When InN (indium(III) nitride) (P4_2/mnm) (-1% (001) biaxial strain) is calculated with PBEsol, the volume is 16.0 Å³ per atom. Experimentally, unstrained InN (P63mc) has a volume of 15.39 Å³/atom (diffraction).
We ran PBEsol on BiCaSe2Br (C2/m) and found that its volume is 29.4 Å³ per atom.
When SrBaO4 (C2/m) (pressurized to 8 GPa) is calculated with SevenNet-0 (machine-learned potential), the volume is 14.6 Å³ per atom.
We ran r²SCAN on YScNb3C4 (Cm) (-2.4% biaxial strain in the (001) plane) and found that its volume is 13.1 Å³ per atom.